DFT results

DFT (PBEsol) gives Pb2SnS3 [P-3m1] (remark: without LO-TO splitting) an ω_max(Γ) of 234 cm-1. DFT-LDA gives M'-type yttrium tantalate (-0.75% isotropic strain within the (001) plane) an atomic volume of 11.6 Å3/atom. Measurements on unstrained YTaO4 (P2/c) find a volume of 12.25 Å³/atom (diffraction). PBE+D3(BJ) predicts that HfSSe [P21/m] (+1.6% uniaxial strain along [001]) has an atomic volume of 23.3 Å3/atom. LAK predicts that diamond cubic silicon has an atomic volume of 20.4 Å3/atom. When it is measured, the volume is 20.02 Å³/atom (298 K, diffraction). DFT (PBEsol) gives Sr2HfSnO6 [P4/mmm] (under 6 GPa) an elastic stiffness coefficient c33 of 387.6 GPa and an elastic stiffness coefficient c44 of 86.43 GPa. DFT (PBE) predicts that A15 Nb3Si has a DOS within ~0.2 eV of EF of 1.250 states/eV per atom. rSCAN gives Cu6AsPO8 [P23] a calculated band gap Eg of 0.00 eV. mBJ predicts that MgCdZn4O6 [Cm] has a harmonic average of the effective mass of holes over crystal directions of 1.159 m0. rigid-ion Morse (force field) predicts that zirconium silicate [Imm2] (under +3.6% shear between [100] and [001]) has a strain energy of 1.495 meV per atom and a shear component of the stress tensor of 0.532 GPa. DFT (PBE) predicts that L12 MnNi3 [Pm-3m] (-2% uniaxial strain along [111]) has an atomic volume of 11.2 Å3/atom. Experiment gives unstrained MnNi3 (Pm-3m) a volume of 11.60 Å³/atom (diffraction). r2SCAN meta-GGA predicts that ordered HfSn0.5Ge0.5O4 [Cmmm] (+1.5% (010) biaxial strain, out-of-plane dimension fixed) has a calculated direct band gap of 2.375 eV. PET-OMat-S (machine-learned potential) gives ZrSiGe2 [Amm2] a Voigt–Reuss–Hill shear modulus of 38.36 GPa, a Young's modulus (Voigt–Reuss–Hill average) of 99.86 GPa, a Poisson's ratio (Voigt–Reuss–Hill average) of 0.301, an isotropic aggregate VP of 5.083 km s⁻¹, a polycrystalline transverse sound velocity of 2.710 km s⁻¹ and an elastic Debye temperature θD of 326.6 K. AM05 gives Heusler MgNi2In [Fm-3m] (+0.75% isotropic strain within the (001) plane) an atomic volume of 14.2 Å3/atom. DFT (PBEsol) predicts that AlCN2 [P6_3/mmc] (fixed InCN2 cell) has a calculated band gap Eg of 0.00 eV. DFT (PBEsol) gives a sheet of CoSb2S4 a DOS within ~0.2 eV of EF of 0.423 states/eV per atom, a spin polarization around the Fermi energy of 77.85 % and a max. atomic spin moment ms of 0.897 μ_B. rigid-ion Morse (force field) predicts that ilmenite-type zinc metagermanate [R-3] (+2% [1-100] uniaxial strain) has a strain energy of 3.451 meV per atom and a uniaxial stress (tension positive) of 5.640 GPa. DFT-LDA predicts that RhCo4Ni [P3m1] has a magnetization M of 1.23 Bohr magnetons per atom. r2SCAN meta-GGA predicts that Ge3S2Se [P-3m1] (remark: without LO-TO splitting) has an ω_max(Γ) of 254 cm-1. MACE-MPA-0 (machine-learned potential) gives In2Ga2N3As [Pmm2] (+0.5% biaxial strain in the (100) plane) an atomic volume of 16.4 Å3/atom. PET-MAD-S 1.6 (machine-learned potential) gives Lu3InN4 [C2/m] (C2/m atomic arrangement with 46% mixed pairs) an energy measured from that of the C2/m ordering with an unlike-pair fraction of 42% of 0.990 meV per atom. DFT-LDA predicts that CdInAlO4 [Imma] (+4.5% isotropic strain within the (001) plane) has a harmonic average of the effective mass of holes over crystal directions of 1.440 m0. CHGNet 0.3.0 (machine-learned potential) predicts that ordered In0.5Al0.5P0.5Sb0.5 [R3m] (-1% isotropic strain within the (0001) plane) (remark: doubtful: it relaxed to a cell whose proportions differ from the given one's by over 8%) has an atomic volume of 26.2 Å3/atom. DFT (PBE) gives Mn2FeZnC [P4/mmm] a formation energy from the elements of -0.06 eV per atom. vdW-DF-C09 predicts that silver bismuth selenide [P3m1] (fixed AuBiSe2 cell) has a DOS within ~0.2 eV of EF of 0.135 states/eV per atom.